First-principles data

According to r2SCAN, RhAl4Ge (space group I41/amd) has an atomic volume of 17.5 Å^3/atom. According to r2SCAN, TlBiPa2O8 (space group I-4) has an atomic volume of 13.6 Å^3/atom. According to r2SCAN, orthorhombic La3Zn3Ga2 (space group #63) has an atomic volume of 23.7 Å^3/atom. At the r2SCAN level, LaHfB4 (space group P6/mmm) shows an atomic volume of 11.7 Å^3/atom. According to r2SCAN, SmMn4Al8 (space group I4/mmm) has an atomic volume of 15.7 Å^3/atom. At the r2SCAN level, tetragonal NaGaS2 (space group #122) shows an atomic volume of 22.8 Å^3/atom. According to r2SCAN, hexagonal YbAgSn (space group #187) has an atomic volume of 23.8 Å^3/atom. Experiment gives YbAgSn (P-6m2) a volume of 24.03 Å³/atom (diffraction). According to r2SCAN, tetragonal BaZnAlGe2 (space group #119) has an atomic volume of 22.9 Å^3/atom. At the r2SCAN level, orthorhombic Ti3NiIr2Zn2Al (space group #38) shows an atomic volume of 14.5 Å^3/atom. According to r2SCAN+rVV10, monoclinic TlIn2UTe4 (space group #10) has an atomic volume of 33.7 Å^3/atom. At the r2SCAN level, Ba3Rh4Zn2 (space group C2/m) shows an atomic volume of 23.9 Å^3/atom. At the r2SCAN+U level, Ce3WO6Cl3 (space group P63/m) shows an atomic volume of 15.9 Å^3/atom. According to r2SCAN, orthorhombic Ti2MoGa3 (space group #65) has an atomic volume of 15.4 Å^3/atom. According to r2SCAN, orthorhombic Sr2Cu3Si (space group #25) has an atomic volume of 22.5 Å^3/atom. At the r2SCAN+U level, tetragonal Ag2CuMnF8 (space group #119) shows an atomic volume of 13.3 Å^3/atom. According to r2SCAN+rVV10, trigonal EuRe2O8 (space group #164) has an atomic volume of 15.9 Å^3/atom.